Calculations on cubic VRuCoGa [F-43m] with LDA (remark: doubtful: it includes the strain energy of another functional's geometry) yield a ΔHf of -0.34 eV atom⁻¹.
With r2SCAN, we obtain for a (110) film of Ti4CuZn (about 10 Å thick, with Au for the outermost Cu) a net magnetization of 0.33 μB/atom.
With r2SCAN+D3(BJ), we obtain for Hf2Zr2NbS10 [P3m1] a lattice parameter a of 3.599 angstrom and a unit cell dimension c of 29.29 angstrom.
Calculations on a neutral Ca-on-Mg antisite in Ca2Mg2CuP3 [P63/mmc] (48-atom cell) with r2SCAN yield an average nearest-neighbor outward relaxation at the defect site of 0.097 angstrom and a maximum change in position of a host atom of 0.138 angstrom.
With PBEsol, we obtain for trigonal Co2BiO6 [P-31m] a density of states within about 0.2 eV of the Fermi energy of 0.615 states/eV per atom, a spin polarisation in the vicinity of the Fermi level of -50.67 %, a GH of 76.83 GPa, a VRH-averaged elastic modulus E of 194.4 GPa, a stiffness matrix element C11 of 291.9 GPa and a stiffness matrix element C12 of 117.8 GPa.
Calculations on the tetragonal ordered Hf0.5Ti1.5Cu (110) surface [P4mm] (8.4 Å film) with r2SCAN+SOC yield a density of states within about 0.2 eV of the Fermi energy of 1.218 states/eV per atom.
Experiment gives undoped TeO3 (VF3-type rhombohedral (phase I, beta-TeO3), R-3c) a band gap of 3.25 eV (powder). Calculations on Ru substituting for Te in beta-tellurium(VI) oxide (1 in 8) with r2SCAN (remark: doubtful: two programs disagree under PBEsol) yield a theoretical largest Eg near the Fermi energy of 0.564 eV.
Calculations on a neutral Zr interstitial in Zr5In3 [P63/mcm] (32-atom cell) with r2SCAN (remark: doubtful: the result may have an error that comes from the set-up or the analysis) yield a maximum change in position of a host atom of 1.925 angstrom.
With r2SCAN, we obtain for a neutral F vacancy (site 2 of 5) in NaZr2TiF11 [C2/m] (30-atom cell, from the pure elements) a ΔEf of 6.21 eV.
With HISS, we obtain for a (11-20)-oriented slab of KCuTe (about 11 Å thick (on the ordered crystal's own axes), with Na for the outermost K) an EA of 2.81 eV.
Calculations on the rhombohedral ordered AlP0.4As0.4Sb0.2 (11-20) surface [R3m] (6.0 Å film) with r2SCAN yield an ionization potential of 5.33 eV.
Calculations on the monoclinic Nb2W2Mo3 (001) surface [C2/m] (14.1 Å film) with SG4 yield a vacuum work function of 3.74 eV.
With r2SCAN, we obtain for a neutral native Ba interstitial in tetragonal Ba4ZnAl [P4/mmm] (24-atom cell) (remark: doubtful: a label or description may not fit the structure that was computed) a maximum change in position of a host atom of 3.088 angstrom.
With PBEsol, we obtain for a neutral Si-on-Ge antisite defect (3-fold site) in trigonal Pt3Pd3Ge2Si [P3] (27-atom cell) a density of states within about 0.4 eV of the Fermi energy of 0.203 states/eV per atom.
Calculations on a neutral Cu-on-S antisite defect in tetragonal LaCu2Bi2S2O4 [I4/mmm] (33-atom cell) with r2SCAN+D3(BJ) yield a density of states within about 0.4 eV of the Fermi energy of 0.315 states/eV per atom.
Calculations on Al substituting for Co (site 2 of 2) in Co2B2O5 [P-1] (1 in 8) with HSE06 yield a lattice parameter a of 3.190 angstrom, a b-axis length of 6.109 angstrom, a unit cell dimension c of 9.154 angstrom, a mean distance between the dopant and its 6 nearest neighbours of 1.921 angstrom and a ΔV/V (per-atom volumes) of -1.540 %.